We ran r²SCAN on tetragonal BaBi<sub>2</sub>Ta<sub>2</sub>O<sub>9</sub> (I4/mmm) and found that its cell volume per atom is 13.8 A^3/atom. Experimentally, BaBi2Ta2O9 (I4/mmm) has a volume of 14.09 Å³/atom (diffraction). When tetragonal CaCuGa<sub>6</sub> (P4/mmm) (at a pressure of 5 GPa) is calculated with r²SCAN, the cell volume per atom is 17.2 A^3/atom. We ran PBE0 on tetragonal Ag<sub>3</sub>Hg<sub>2</sub>In<sub>3</sub>Se<sub>8</sub> (P-4) and found that its computed E<sub>gap</sub> is 1.15 eV. When tetragonal Pb<sub>2</sub>ZrSnO<sub>6</sub> (P4mm) is calculated with MACE-MPA-0 (machine-learned potential), the minimum optical phonon frequency ω<sub>min</sub> at the Γ point (imaginary modes negative) is -54.22 cm-1.